DFT results

With r2SCAN, we obtain for CuRhTi4 in #123 a density of states within about 0.2 eV of the Fermi level of 0.531 states/eV per atom, a Drude plasma energy (mean over directions) of 3.376 eV, a Drude plasma energy (in the basal plane) of 3.825 eV, a resistivity times mean free path, ρλ (mean over directions) of 16.85 10⁻¹⁶ Ω m², a resistivity times mean free path, ρλ (in the basal plane) of 12.96 10⁻¹⁶ Ω m² and a resistivity times mean free path, ρλ (along c) of 42.28 10⁻¹⁶ Ω m².

With LDA, we obtain for CaLaRuNi in Amm2 a density of states within about 0.2 eV of the Fermi level of 1.037 states/eV per atom and a mean Fermi velocity of 2.140 10⁵ m/s.

With LDA, we obtain for TaW2Ge6 in C222 a density of states within about 0.2 eV of the Fermi level of 0.369 states/eV per atom.

With r2SCAN, we obtain for cubic rhenium(VI) oxide (at 3 GPa) a density of states within about 0.2 eV of the Fermi level of 0.206 states/eV per atom, a mean Fermi velocity of 9.198 10⁵ m/s, a Drude plasma energy (mean over directions) of 5.936 eV and a resistivity times mean free path, ρλ (mean over directions) of 12.82 10⁻¹⁶ Ω m². As measured, ReO3 (Pm-3m) at ambient pressure has a plasma energy of 5.5 eV.